Computed values

When MgNiSn2O6 (space group R3) (antiferromagnetic order between adjacent (10-11) planes) is calculated with hybrid DFT (HSE06), the maximum spin magnetic moment on a single atom is 1.737 μ_B.
When PbCoS2 (space group P4/nmm) (antiferromagnetic order between adjacent (100) planes) is calculated with AM05 (remark: doubtful), the maximum spin magnetic moment on a single atom is 0.000 μ_B.
When MnGe7SeTe7 (space group Cm) is calculated with DFT (r2SCAN), the maximum spin magnetic moment on a single atom is 4.360 μ_B.
We ran DFT (PBEsol) on HfCrRuAl (space group F-43m) (spin arrangement: tetrahedral) and found that its maximum spin magnetic moment on a single atom is 2.463 μ_B, its magnetic energy difference ΔE vs. the FM-start calculation is 167.5 meV per Cr atom and its electronic DOS in a window of about ±0.4 eV centered on the Fermi energy is 0.565 states/eV per atom.
When wurtzite manganous sulfide (2 GPa) is calculated with mBEEF (remark: not the ground state), the maximum spin magnetic moment on a single atom is 4.511 μ_B. In the lab, MnS (wurtzite, P63mc) at ambient pressure shows an ordered moment of 5 μB (for Mn).
We ran hybrid DFT (HSE06) on Sr2CoZnO2S2 (space group P3m1) (using the Sr2CoZnO2Se2 cell parameters) and found that its maximum spin magnetic moment on a single atom is 2.614 μ_B.
We ran SCAN+rVV10 on CuFeBr2I2 (space group P1) and found that its maximum spin magnetic moment on a single atom is 3.707 μ_B.
When manganese(III) bromide (space group R-3) (antiferromagnetic order between adjacent (10-10) planes) is calculated with optPBE-vdW, the maximum spin magnetic moment on a single atom is 3.660 μ_B and the energy relative to the FM-initialized state is -89.00 meV per Mn atom.
We ran LDA+U on PdNiF6 (space group R-3) (spins up-down-up-down) and found that its maximum spin magnetic moment on a single atom is 1.738 μ_B and its energy measured from the state obtained with initially parallel spins is -0.118 meV per Ni atom.
When Ti3Se4 (space group C2/m) (at 2 GPa) is calculated with DFT (PBEsol) (remark: doubtful), the maximum spin magnetic moment on a single atom is 0.000 μ_B.
We ran SCAN+rVV10 on MoVTe4 (space group P-3m1) ((0001) biaxial strain, ε = +1%) and found that its maximum spin magnetic moment on a single atom is 1.337 μ_B.
When LiCrTe2 (space group P-3m1) (uud spin arrangement) is calculated with LDA+U, the maximum spin magnetic moment on a single atom is 3.491 μ_B and the magnetic energy difference ΔE vs. the FM-start calculation is -6.484 meV per Cr atom. Experiment gives LiCrTe2 (P-3m1) an ordered moment of 3.09 μB (for Cr, 1.8 K, neutron powder diffraction).
We ran vdW-DF-cx on Na2MnSnTe4 (space group P-4) and found that its maximum spin magnetic moment on a single atom is 4.387 μ_B.
We ran r²SCAN50 on Li2NiO2 (space group P-3m1) (spins parallel) and found that its maximum spin magnetic moment on a single atom is 1.794 μ_B.
When VInSbF6 (space group P3) (ferromagnetic alignment) is calculated with MS1, the maximum spin magnetic moment on a single atom is 2.664 μ_B.
We ran DFT (PBEsol) on MnRh2Ga (space group Fm-3m) (spin arrangement: tetrahedral) and found that its maximum spin magnetic moment on a single atom is 3.544 μ_B and its ΔE vs. the calculation with initially parallel spins is 59.35 meV per Mn atom.
When Fe2Al3 (space group I4/mmm) is calculated with rMS-RPBEl, the maximum spin magnetic moment on a single atom is 0.000 μ_B.
When TiVS4 (space group P-3m1) (on the lattice of HfVS4) is calculated with HSE06+D3(BJ), the maximum spin magnetic moment on a single atom is 1.108 μ_B.
When ScVO3 (space group Pnma) (-0.5% uniaxial strain along [010]) is calculated with hybrid DFT (HSE06), the maximum spin magnetic moment on a single atom is 1.613 μ_B.
We ran DFT (PBEsol) on NbCoNiAl (space group F-43m) (remark: doubtful) and found that its maximum spin magnetic moment on a single atom is 0.335 μ_B.
We ran vdW-DF2 on Ba2LaRuO6 (space group R-3) (-1.6% [1-100] uniaxial strain) and found that its maximum spin magnetic moment on a single atom is 1.907 μ_B. Experimentally, unstrained Ba2LaRuO6 (P-1) has an ordered moment of 1.96 μB (powder, for Ru, neutron diffraction).
We ran rMGGAC on MnCdS2 (space group P-4m2) (remark: not the ground state) and found that its maximum spin magnetic moment on a single atom is 4.500 μ_B.
When matlockite-type gadolinium oxide chloride (-1.5% [001] uniaxial strain) is calculated with DFT (PBEsol), the maximum spin magnetic moment on a single atom is 6.781 μ_B, the energy difference ΔE with respect to the unstrained lattice is 0.897 meV/atom and the applied uniaxial stress (σ > 0 for tension) is -1.054 GPa.
When β-oxygen (space group R-3m) (1.5 GPa) is calculated with TPSS, the maximum spin magnetic moment on a single atom is 0.802 μ_B.